Simulation summary

With HSE06, we obtain for Sr3PbH2 (Cmcm, #63) (cell parameters taken from Ca3PbH2) a bulk modulus of 58 GPa.

With vdW-DF-cx, we obtain for Ir2VAl (Fm-3m) (remark: doubtful: it includes the strain energy of another functional's geometry) an energy of formation of -0.59 eV/atom.

Calculations on ordered TaW0.5Mo0.5N2 (P3m1, #156) (at 4 gigapascals) with r2SCAN-L yield a volume of 10.4 Å³/atom.

Calculations on Ti2CrIr2NiIn2 (P-4m2) with r²SCAN (remark: doubtful) yield an elastic constant C44 of 89.81 GPa, a largest spin moment on one atom of 3.371 μB and an orbital moment of the most magnetic element of 0.004 μB.

Calculations on Fe2NiPdTe8 (C2/m, #12) with r²SCAN yield a net moment of 0.19 μB/atom.

Calculations on Ba3SrMg4 (P4/mmm) (-1.5% uniaxial strain along [001]) with PBEsol yield a density of states within about 0.2 eV of the Fermi level of 0.831 states/eV per atom and a uniaxial stress, positive in tension of -0.135 GPa.

With r²SCAN, we obtain for A15 Ta3Au (-2.4% strain applied along the [110] axis) a density of states within about 0.2 eV of the Fermi level of 1.338 states/eV per atom, an energy relative to the unstrained cell of 4.673 meV/atom and a uniaxial stress, positive in tension of -3.932 GPa.

In experiments on unstrained V2O5 (Pmmn), the optical gap is 2.31 eV (powder, diffuse reflectance). With DD-RSH-CAM, we obtain for α-vanadium(V) oxide (Pmmn, #59) (+1.5% [001]/[010] shear strain) a calculated band gap of 4.29 eV.

Calculations on MnCo3Al2 (P-3m1) (-1.5% uniaxial strain along [0001]) with PBEsol yield a net moment of 0.68 μB/atom.

With HSE06, we obtain for Co2PtAl4 (R-3m, #166) a calculated band gap of 0.00 eV.

With r2SCAN+D3(BJ)+SOC, we obtain for ordered BaSi0.25Ge0.75 (Cm, #8) a calculated band gap of 0.00 eV.

Calculations on Cs2CaSnO4 (P-1, #2) (P-1 atomic arrangement) with HSE12s yield a calculated band gap of 4.19 eV.